First-principles data

PBE0 gives ordered In₀.₅Ga₀.₅P (R3m, rhombohedral) (in the InGaAs₂ lattice) a calculated smallest direct gap of 1.542 eV. Experiment gives unstrained In0.5Ga0.5P (CuPt-ordered, R3m) a band gap of 1.8 eV (298 K, approximate, spontaneously ordered sample).
DFT-PBE gives CoCu (P3̄m1, trigonal) a Drude plasma energy (along c) of 5.835 eV, a resistivity times mean free path, ρλ (mean over directions) of 8.043 10⁻¹⁶ Ω m², a resistivity times mean free path, ρλ (in the basal plane) of 7.171 10⁻¹⁶ Ω m² and a resistivity times mean free path, ρλ (along c) of 10.63 10⁻¹⁶ Ω m².
DFT-r2SCAN gives CaCu₂O₄ (I4₁/a, tetragonal) ((001) in-plane biaxial strain of -4.5%, no out-of-plane cell relaxation) (remark: doubtful) a hole mass (harmonic mean over directions) of 3.423 m_e.
SevenNet-l3i5 (machine-learned potential) gives NbMoN₂ (P3̄m1, trigonal) a shear modulus (Hill average) of 94.54 GPa, a Young's modulus (Hill average) of 251.5 GPa, an elastic constant C11 of 377.0 GPa, an elastic constant C12 of 224.4 GPa, an elastic constant C13 of 122.6 GPa and an elastic constant C33 of 525.3 GPa.
MACE-MPA-0 (machine-learned potential) gives Ag₂SnTe₃ (Cc, monoclinic) a bulk modulus of 33 GPa.
rigid-ion Morse (force field) gives BaSrTi₂O₆ (Pmm2, orthorhombic) (+0.75% [100] uniaxial strain) (remark: doubtful) a volume of 12.5 Å³/atom.
DFT-PBE gives a 2D sheet of ordered Hf₀.₅Zr₀.₅S₂ (in-plane εxx = εyy = +1.5%) an ionization energy of 6.46 eV.
DFT-PBEsol predicts that B2 MgAu (Pm-3m) (remark: doubtful) has a density of 10.64 g/cm³.
PET-OMAD-S (machine-learned potential) gives KLaHf₂O₆ (Fm3̄m, cubic) (at a pressure of 8 GPa) a volume of 13.2 Å³/atom.
DFT-PBEsol gives Hf5ZrN6 (P2/m) (+0.5% uniaxial strain along [010]) a volume of 11.4 Å³/atom.
revPBE predicts that eta-AuSn4 (Ccce) has a density of states within about 0.2 eV of the Fermi level of 0.438 states/eV per atom.
DFT-PBE predicts that RuNbN₂ (P4/mmm, tetragonal) has a density of 8.849 g/cm³, a mean distance to the nearest neighbour of 2.158 Å, a lattice constant a of 3.107 Å, a lattice constant c of 4.316 Å and a mean distance from the Ru site to its 6 nearest neighbours of 2.184 Å.
DFT-r2SCAN gives ordered Ge₀.₇₅Sn₀.₂₅ (P3m1, trigonal) (remark: doubtful: it includes the strain energy of another functional's geometry) an energy of formation of 0.07 eV/atom.
DFT-HSE06 gives cubic PbTiO₃ (Pm3̄m, cubic) (at a pressure of 10 GPa) a calculated smallest direct gap of 2.617 eV.
SevenNet-0 (machine-learned potential) predicts that RuPdGeSi (Pmn2₁, orthorhombic) has a lowest optical phonon at the zone centre (negative if imaginary) of 60.14 cm⁻¹.
GW (G0W0 from PBEsol) predicts that ordered W₀.₅Mo₀.₅Se₂ (P6̄m2, hexagonal) (biaxial ε∥ = -1.5%, (0001) plane) has a calculated band gap of 1.19 eV. As measured, W0.5Mo0.5Se2 (monolayer, P63/mmc) has an optical gap of 1.57 eV (monolayer, 300 K, photoluminescence).